SbSiTe3 in R-3, temperature: 300, bands: hse06, carriers: holes, doping: 19 by AMSET without the carriers' screening of phonons (r2SCAN's bands fitted to HSE06's, with spin-orbit coupling) => AMSET-calculated hole mobility μ_h at room temperature 49 cm²/(V s), AMSET hole mobility along the second-best axis at room temperature 35 cm²/(V s), Fröhlich scattering fraction for holes in the impurity-free crystal at room temperature 93 %, inverse hole lifetime due to polar phonons in the impurity-free crystal at room temperature 63.2 per ps, hole mobility at p = 10¹⁹ cm⁻³ and 300 K (AMSET) 41 cm²/(V s), σ (p = 10¹⁹ cm⁻³, 300 K, AMSET) 65 S/cm [experiment: hole mobility 58 cm²/(V s) (polycrystal, 5.5e+19 carriers per cm³, 295 K, Hall mobility)]
Sc2GeTe4 in C2/m by AMSET without the carriers' screening of phonons (r2SCAN's bands fitted to HSE06's, with spin-orbit coupling) => AMSET-calculated hole mobility μ_h at room temperature 41 cm²/(V s), p-type PF_max (AMSET, 300 K) 6.1 μW/(cm K²), thermoelectric power from AMSET for 10¹⁹ holes/cm³ at room temperature 247 uV/K, dimensionless figure of merit at room temperature, optimized over hole concentration, for an assumed phonon thermal conductivity 0.14, AMSET hole mobility along the second-best axis at room temperature 29 cm²/(V s), inverse hole lifetime due to polar phonons in the impurity-free crystal at room temperature 79.8 per ps
AcAs in Fm-3m, temperature: 300, bands: hse06, carriers: holes, doping: 19 by AMSET without the carriers' screening of phonons (r2SCAN's bands fitted to HSE06's, with spin-orbit coupling) => AMSET-calculated hole mobility μ_h at room temperature 94 cm²/(V s), AMSET hole mobility along the second-best axis at room temperature 94 cm²/(V s), Fröhlich scattering fraction for holes in the impurity-free crystal at room temperature 98 %, inverse hole lifetime due to polar phonons in the impurity-free crystal at room temperature 60.5 per ps, hole mobility at p = 10¹⁹ cm⁻³ and 300 K (AMSET) 80 cm²/(V s), σ (p = 10¹⁹ cm⁻³, 300 K, AMSET) 127 S/cm
Zn2HgSe3 in Imm2, temperature: 300, bands: hse06, carriers: holes, doping: 19 by AMSET (r2SCAN's bands fitted to HSE06's, with spin-orbit coupling) => AMSET-calculated hole mobility μ_h at room temperature 31.2 cm²/(V s), AMSET hole mobility along the second-best axis at room temperature 21 cm²/(V s), Fröhlich scattering fraction for holes in the impurity-free crystal at room temperature 98 %, inverse hole lifetime due to polar phonons in the impurity-free crystal at room temperature 103.1 per ps, hole mobility at p = 10¹⁹ cm⁻³ and 300 K (AMSET) 51 cm²/(V s), σ (p = 10¹⁹ cm⁻³, 300 K, AMSET) 81 S/cm
Al2MgGeN4 in I-42m by AMSET without the carriers' screening of phonons (r2SCAN's bands fitted to HSE06's, with spin-orbit coupling) => AMSET-calculated hole mobility μ_h at room temperature 34 cm²/(V s), p-type PF_max (AMSET, 300 K) 24.7 μW/(cm K²), thermoelectric power from AMSET for 10¹⁹ holes/cm³ at room temperature 505 uV/K, dimensionless figure of merit at room temperature, optimized over hole concentration, for an assumed phonon thermal conductivity 0.56, AMSET hole mobility along the second-best axis at room temperature 34 cm²/(V s), inverse hole lifetime due to polar phonons in the impurity-free crystal at room temperature 12.8 per ps
Al4GeSb2Te in I-42m by AMSET without the carriers' screening of phonons (r2SCAN's bands fitted to HSE06's, with spin-orbit coupling) => AMSET-calculated hole mobility μ_h at room temperature 303 cm²/(V s), p-type PF_max (AMSET, 300 K) 15.6 μW/(cm K²), thermoelectric power from AMSET for 10¹⁹ holes/cm³ at room temperature 244 uV/K, dimensionless figure of merit at room temperature, optimized over hole concentration, for an assumed phonon thermal conductivity 0.33, AMSET hole mobility along the second-best axis at room temperature 328 cm²/(V s), inverse hole lifetime due to polar phonons in the impurity-free crystal at room temperature 11.2 per ps
InCd2LiSe4 in Cm, temperature: 300, carriers: holes, doping: 19 by AMSET in r2SCAN with spin-orbit coupling => AMSET-calculated hole mobility μ_h at room temperature 14 cm²/(V s), thermoelectric power from AMSET for 10¹⁹ holes/cm³ at room temperature 305 uV/K, p-type PF_max (AMSET, 300 K) 15.0 μW/(cm K²)
BeGeN2 in Pna21, temperature: 300, carriers: holes, doping: 19 by AMSET in r2SCAN with spin-orbit coupling => AMSET-calculated hole mobility μ_h at room temperature 119 cm²/(V s), thermoelectric power from AMSET for 10¹⁹ holes/cm³ at room temperature 362 uV/K